Compound & Space group & Case & experimental value & Functional & Result \\
\hline
ordered CdBiO$_2$Br$_{0.5}$Cl$_{0.5}$ & #6 & - & - & MACE-MPA-0+D3(BJ) (machine-learned potential) & volume 19.6 Å³/atom \\
Ni$_2$S$_2$Tl & #139 & - & volume = 18.36 Å³/atom (diffraction) & MACE-MPA-0 (machine-learned potential) & volume 18.2 Å³/atom \\
phenacite-type trigermanium tetranitride & - & C substituting for N (C$_{N}$) (site 2 of 2), 1 out of 16 & - & PBE & lattice constant a 8.171 Å; lattice constant c 3.139 Å; mean distance from the doped site to its 3 nearest neighbours 1.914 Å; change in volume per atom 1.063 % \\
alpha-quartz silicon(IV) oxide(0001) surface & - & 9.1 Å thin film & SiO2 (amorphous): ionisation energy = 9.4 eV & PBEsol & ionization potential 8.36 eV \\
CoPtSi$_4$ & #166 & - & - & SevenNet-l3i5 (machine-learned potential) & lowest optical phonon at the zone centre (negative if imaginary) 73.72 cm⁻¹ \\
Ga4TeSe3 & P3m1 & - & - & PBE+D3 & calculated band gap 0.45 eV \\
Al$_5$Cu$_4$Fe(010) surface & #12 & 4.0 Å thin film & - & PET-OMat-S (machine-learned potential) & surface energy 1.36 J/m2 \\
rock-salt magnesium monoxide & - & neutral O vacancy (V$_{O}$), supercell size: 32 atoms, chemical potential limit: Mg-rich & - & r²SCAN & formation energy 1.46 eV \\